DFT results

3R-tantalum diselenide by DFT (LDA) → calculated band gap 0.0 eV [experiment: band gap = 0 eV (a metal, no gap)]
half-Heusler ScNiSb(110) surface in F-43m, 6.4 Å thin film by DFT-PBE → calculated band gap 0.0 eV [experiment: bulk ScNiSb (F-43m): band gap = 0.38 eV (Arrhenius fit of resistivity)]
ordered InP0.5As0.5(11-20) surface in P3m1, 6.3 Å thin film by HSE06@PBE → calculated band gap 1.7 eV
α-Bi2O3 in P21/c, (010) surface, 8.1 Å film by DFT (LDA) → calculated band gap 2.4 eV [experiment: bulk Bi2O3 (α, monoclinic, P21/c): band gap = 2.8 eV]
beta-lithium sulphate(100) surface, 8.1 Å thin film by DFT-PBEsol → calculated band gap 5.9 eV
Zn2Cd2Se2STe in Pmm2 by DFT-PBE → calculated band gap 0.6 eV
ZrTaCN in R3m, (11-20) surface, 9.6 Å film by MS2 → calculated band gap 0.0 eV
β-germanium(IV) nitride(0001) surface in P6_3/m, 6.2 Å thin film by HSE06@PBE → calculated band gap 2.2 eV
tungsten dioxide in R3m by HSE06@PBE → calculated band gap 1.8 eV
InBNSb in R3m by DFT-PBEsol → calculated band gap 0.0 eV
rutile titania(100) surface in P4_2/mnm, 7.0 Å thin film by DFT-PBE → calculated band gap 2.1 eV [experiment: bulk TiO2 (rutile, P42/mnm): band gap = 3.0 eV (direct)]
ordered W0.25Mo0.75S2 in Cm by DFT-HSE06 → calculated band gap 1.4 eV
Pt3In5Ga(100) surface in I-4m2, 9.1 Å thin film by AM05 → calculated band gap 0.0 eV
VW2Si6(010) surface in Immm, 7.8 Å thin film by DFT-r2SCAN → calculated band gap 0.0 eV
Hg2ZnTe3(010) surface in Imm2, 13.8 Å thin film by r²SCAN+rVV10 → calculated band gap 0.9 eV
NbWS2Se2 in P-6m2 by DFT (LDA) → calculated band gap 0.0 eV
ordered InSe0.5S0.5 in Cm, two-dimensional (2D) nanosheet, 2 monolayers by PBE+D3(BJ) → calculated band gap 1.2 eV
silver(I) chloride in F-43m by revPBE → calculated band gap 1.7 eV [experiment: AgCl (Fm-3m): band gap = 3.2 eV (indirect)]
WMo2 in Fmmm by DFT-PBEsol → calculated band gap 0.0 eV
BaCaTi2O6 in Cm by DFT (LDA) → calculated band gap 2.0 eV
ordered W0.5Mo0.5N(11-20) surface in P-6m2, 7.1 Å thin film by DFT-PBEsol → calculated band gap 0.0 eV
siderite (ferrous carbonate) in R-3c by DFT-HSE06 → calculated band gap 0.0 eV
alpha-quartz silicon dioxide by HSEsol → calculated band gap 7.5 eV [experiment: band gap = 9.0 eV (quartz, approximate)]
alpha-Sr2VO4 in I4/mmm, (001) surface, 18.8 Å film by AM05 → calculated band gap 0.0 eV [experiment: Sr2VO4 (I4/mmm): band gap = 0.2 eV (film, optical conductivity)]